[DFT-PBEsol] Ga₇As₆Sb (R3m, #160), lattice fixed to that of In₇As₆Sb: ⟨dNN⟩ = 2.633 Å, mean bond length between the Ga site and its 4 nearest neighbours = 2.664 Å
[DFT-PBE] NbZrC₂ (Pmmn, #59) (remark: doubtful: it includes the strain energy of another functional's geometry): E_f = -0.78 eV/atom
[PBE0] ordered PbZr₀.₅Ti₀.₅O₃ (R3m, #160): computed bandgap energy = 4.84 eV
[DFT (LDA)] NbMoSeTe₃ (P3m1, #156), lattice fixed to that of MoVSeTe₃: average DOS within approximately ±0.2 eV of the Fermi level = 0.643 states/eV per atom
[PW91] Pb₈CdAu (C222, #21) (remark: doubtful): average DOS within approximately ±0.2 eV of the Fermi level = 0.460 states/eV per atom
[PET-OMat-S (machine-learned potential)] In₇Te₁₀ (R32, #155): E_f = -0.33 eV/atom
[DFT-PBE] Sn₂Cu₃Ni₃ (R3̄m, #166): length of lattice vector a = 4.248 Å, lattice parameter c = 21.08 Å, density = 9.133 g/cm3, ⟨dNN⟩ = 2.588 Å
[DFT-PBEsol] B₅AlP₄As₂ (Cm, #8): me* = 0.31 mₑ
[MACE-MPA-0 (machine-learned potential)] rutile SnO₂ (P4₂/mnm, #136), +2% (001) biaxial strain, out-of-plane dimension fixed: strain energy = 10.47 meV atom⁻¹, average in-plane normal stress (+ tensile, − compressive) = 6.337 GPa
[Stillinger-Weber (force field)] Cd4S2SeTe (P3m1), +2.4% shear strain between [0001] and [1-100]: strain energy = 1.441 meV atom⁻¹, shearing stress = 0.694 GPa
[PET-OMat-S (machine-learned potential)] Cu₂GePAs (P4mm, #99) (remark: without LO-TO splitting): top zone-centre optical mode = 219 1/cm
[DFT (r2SCAN)] CoAgAl (P3m1), +2.4% biaxial strain in the (0001) plane: volume per atom = 14.9 A^3/atom
[GFN1-xTB (tight binding)] ordered Si₀.₅Ge₀.₅ (P3m1, #156): computed bandgap energy = 0.39 eV [expt.: Si0.5Ge0.5 (alloy, amorphous): optical gap = 1.45 eV (film, hydrogenated a-Si,Ge:H, about 50 at.% Ge, glow discharge, Tauc plot)]
[DFT-PBE] Al₂Ga₂Sc₃LuO₁₂ (R3, #146), under uniaxial strain of +1.2% in the [0001] direction: volume per atom = 10.8 A^3/atom
[DFT (LDA)] AuMgNa₄ (I422, #97): average DOS within approximately ±0.2 eV of the Fermi level = 0.396 states/eV per atom
[DFT-PBE] Ga₃P₂As (Imm2, #44): me* = 0.07 mₑ
[PW91] Cd3STe2 (I-4m2), +2% biaxial strain in the (100) plane: volume per atom = 33.2 A^3/atom
[PET-OMat-S (machine-learned potential)] NaS (F4̄3m, #216): volume per atom = 32.3 A^3/atom [expt.: NaS (R-3m): volume = 26.23 Å³/atom (diffraction)]
[WC] In₃Pt₂Li (R3m, #160): average DOS within approximately ±0.2 eV of the Fermi level = 0.410 states/eV per atom
[DFT-PBEsol] rock-salt SnSe (Fm-3m): Hill shear modulus = 29.61 GPa, E_VRH = 75.39 GPa, single-crystal elastic constant C11 = 144.7 GPa, single-crystal elastic constant C12 = 10.70 GPa, single-crystal elastic constant C44 = 15.91 GPa, Poisson's ratio (Hill) = 0.273 [expt.: SnSe (Pnma): shear modulus = 9.7 GPa (ultrasonic pulse echo), Young's modulus = 26.4 GPa (ultrasonic pulse echo); SnSe (α, Pnma): Poisson's ratio = 0.22]
[DFT (r2SCAN)] MgCd2 (C2/m), +1% biaxial strain in the (001) plane: computed bandgap energy = 0.00 eV
[PBE+U] NiK₂CsF₅ (P4/mbm, #127): volume per atom = 19.2 A^3/atom
[PBE+D3(BJ)] CuO2 (Cmcm): volume per atom = 9.4 A^3/atom [expt.: CuO2 (Fmmm): volume = 18.93 Å³/atom (diffraction)]
[DFT-PBEsol] KAs₄O₆I (P6/mmm, #191), +1% equibiaxial strain in (0001): computed bandgap energy = 2.23 eV
[MACE-MPA-0+D3(BJ) (machine-learned potential)] NbTaSe₅ (Pmn2₁, #31): E_f = -0.37 eV/atom
[DFT-PBEsol] ScInO₃ (P6₃/mmc, #194), +1% equibiaxial strain in (0001): strain perpendicular to the (0001) plane = -0.754 %
[DFT-PBEsol] ordered Mg₀.₅Cd₀.₅Se₀.₇₅Te₀.₂₅ (P3m1, #156): computed bandgap energy = 0.81 eV
[PET-OMAD-S+D3(BJ) (machine-learned potential)] AlGa₂P₃ (P3m1, #156), lattice fixed to that of Ga₂AlAs₃: Hill shear modulus = 42.06 GPa, E_VRH = 98.79 GPa, single-crystal elastic constant C11 = 113.3 GPa, single-crystal elastic constant C12 = 23.02 GPa, single-crystal elastic constant C13 = 15.60 GPa, single-crystal elastic constant C33 = 120.3 GPa
[hybrid DFT (HSE06)] HfPbO₃ (R3m, #160), +2% equibiaxial strain in (0001): computed smallest direct gap = 4.067 eV [expt.: unstrained HfPbO3 (perovskite, Pbam): band gap = 3.4 eV (optical measurement)]
[DFT-PBEsol] MoGeSi (I4mm), -1.5% biaxial strain in the (001) plane: strain perpendicular to the (001) plane = 0.708 %
[DFT (r2SCAN)] ordered Si₀.₁₂₅Ge₀.₈₇₅ (Pmm2, #25) (remark: without LO-TO splitting): top zone-centre optical mode = 395 1/cm
[CHGNet 0.3.0 (machine-learned potential)] ordered HgS₀.₆Se₀.₂Te₀.₂ (R3m, #160), -4.5% (0001) biaxial strain, out-of-plane dimension fixed: strain energy = 37.47 meV atom⁻¹, average in-plane normal stress (+ tensile, − compressive) = -5.248 GPa